Computed values

ScInGa2O6 [R3] | GGA-PBEsol | electron effective mass: 0.29 m₀
monoclinic TiCl4 [No. 13] | PBE+D3(BJ) | ρ: 2.540 g/cc | average distance from each atom to its closest neighbor: 2.256 Å | cell parameter a: 6.106 Å | cell length b: 7.217 Å | unit-cell edge length c: 5.911 Å | angle between the a and c axes of the conventional cell: 107.8 deg [experiment: TiCl4 (phase not stated): density = 2.06 g/cm³ (194 K, solid)]
hcp Tm [P63/mmc], -1.5% biaxial strain in the (0001) plane | GGA-PBE | highest spin magnetic moment among all atomic sites: 1.212 Bohr magnetons [experiment: unstrained Tm (hexagonal, P63/mmc): ordered moment = 7 μB (for Tm, neutron diffraction)]
orthorhombic Ga2AlN3 [No. 71] | GGA-PBEsol | static k value: 36.6
Sn2PbSi5 [Cmm2] | GFN1-xTB (tight binding) | VRH shear modulus G: 21.20 GPa | aggregate Young's modulus Y (VRH): 57.71 GPa
Y2Ga3N5 [I4/mmm], on the lattice of Y2Sc3N5 | r²SCAN (remark: without LO-TO splitting) | highest optical phonon frequency at Γ: 727 1/cm
WV2MoO10, isolated sheet, both in-plane lattice constants changed by -0.5% | rev-vdW-DF2 | VBM depth below vacuum: 5.83 eV
hexagonal HfN [No. 186] | GGA-PBE | V/N: 15.0 Å³ per atom [experiment: HfN (Fm-3m): volume = 11.53 Å³/atom (diffraction)]